First-principles data

| compound | space group | system | method | remark | result | experiment |
|---|---|---|---|---|---|---|
| BaSr₃Si₄N₈ | No. 8 | -1.5% biaxial strain in the (001) plane | revPBE+D3(BJ) | - | electron effective mass m* 2.25 m₀ | - |
| MgZn3O4 | P3m1 | +2% biaxial strain in the (0001) plane | HSE06@PBE | - | theoretical Eg 2.99 eV | Mg0.25Zn0.75O (alloy, wurtzite, P63mc): band gap 3.8 eV (film, 300 K, optical absorption) |
| CaSrZr₂O₆ | No. 123 | - | DFT-PBE | - | electron effective mass m* 0.52 m₀ | - |
| HfMoN2 | P3m1 | - | DFT-r2SCAN | doubtful: it includes the strain energy of another functional's geometry | formation energy -1.00 eV atom⁻¹ | - |
| Al₂AsP | No. 115 | -1.5% uniaxial strain along [001] | PBE+D3(BJ) | - | lowest zone-center optical phonon frequency (negative if imaginary) 114.2 1/cm; average ε∞ 8.685 | - |
| Cu2Se | Fm-3m | on the lattice of Cu2S | SevenNet-l3i5 (machine-learned potential) | - | single-crystal elastic constant C11 132.4 GPa; single-crystal elastic constant C12 150.1 GPa; single-crystal elastic constant C44 7.30 GPa | - |
| Sc₂GaN₃ | No. 164 | - | LAK | - | directional harmonic mean hole mass ⟨1/mh*⟩⁻¹ 0.752 m₀ | - |
| SiGe | P3m1 | -0.5% uniaxial strain along [1-100] | HSE06@PBE | - | theoretical Eg 0.82 eV | Si0.5Ge0.5 (alloy, amorphous): optical gap 1.45 eV (film, hydrogenated a-Si,Ge:H, about 50 at.% Ge, glow discharge, Tauc plot) |